First-principles data

r2SCAN+D3(BJ) predicts that monoclinic RhSeI in No. 11 has an average volume per atom of 25.6 Å³ per atom.
PBEsol gives NbRhCoGa in F-43m an average volume per atom of 13.9 Å³ per atom.
EAM (force field) gives monoclinic NiPd$_3$Ti$_4$ in No. 8 (remark: doubtful) an average volume per atom of 16.1 Å³ per atom.
PET-OMat-S (machine-learned potential) predicts that monoclinic PdCoNiAuIn$_6$ in No. 6 has an average volume per atom of 20.0 Å³ per atom.
PET-OMat-S (machine-learned potential) predicts that tetragonal LaRuNiAs$_2$ in No. 129 has an average volume per atom of 17.8 Å³ per atom.
r2SCAN gives tetragonal WRu$_5$Al$_4$ in No. 123 an average volume per atom of 13.6 Å³ per atom.
r2SCAN-L predicts that monoclinic strontium carbonate (SrCO$_3$) in No. 11 has an average volume per atom of 13.3 Å³ per atom. In the lab, SrCO3 (Pnma) shows a volume of 12.84 Å³/atom (diffraction).
LDA predicts that orthorhombic HCdOF in No. 31 has an average volume per atom of 11.1 Å³ per atom.
r2SCAN predicts that trigonal V$_6$Pb$_2$O in No. 164 has an average volume per atom of 14.6 Å³ per atom.
r2SCAN gives orthorhombic Mg$_4$La$_4$Bi$_3$SbO$_2$ in No. 38 an average volume per atom of 24.2 Å³ per atom.
PET-MAD-S 1.6 (machine-learned potential) predicts that HfZrPd2Cu2In2 in P-4m2 has an average volume per atom of 17.0 Å³ per atom.
PBEsol gives Sc2Te3 in R-3c an average volume per atom of 29.2 Å³ per atom. In the lab, Sc2Te3 (Fddd) shows a volume of 29.41 Å³/atom (298 K, diffraction).
PBEsol gives rhombohedral CoPt in No. 160 an average volume per atom of 13.1 Å³ per atom. As measured, CoPt (P4/mmm) has a volume of 13.34 Å³/atom (diffraction).
HSE06 predicts that triclinic Cd$_2$Zn$_3$HgS$_5$Te in No. 1 has an average volume per atom of 24.0 Å³ per atom.
r2SCAN gives YScRh2Te2 in P-4m2 an average volume per atom of 21.8 Å³ per atom.
PBEsol gives MgCd3S2Se2 in R3m an average volume per atom of 25.9 Å³ per atom.
vdW-DF3-opt2 gives cubic H$_8$N$_2$ClF in No. 216 an average volume per atom of 7.7 Å³ per atom.
rVV10 predicts that monoclinic PbCdSn$_2$S$_4$ in No. 6 has an average volume per atom of 25.3 Å³ per atom.
PET-OMat-S (machine-learned potential) gives monoclinic Ti$_3$Co$_4$Ag in No. 12 an average volume per atom of 13.2 Å³ per atom.
PBEsol gives tetragonal K$_2$ICl in No. 123 an average volume per atom of 37.7 Å³ per atom.
PBEsol predicts that orthorhombic HfTi$_2$Co$_2$Li$_3$ in No. 40 has an average volume per atom of 14.9 Å³ per atom.
PBEsol predicts that monoclinic calcium peroxide (CaO$_2$) in No. 15 has an average volume per atom of 12.1 Å³ per atom.
r2SCAN gives orthorhombic Y$_3$PSb$_2$ in No. 69 an average volume per atom of 27.6 Å³ per atom.
r2SCAN gives orthorhombic Ta$_2$Ru in No. 69 an average volume per atom of 16.5 Å³ per atom.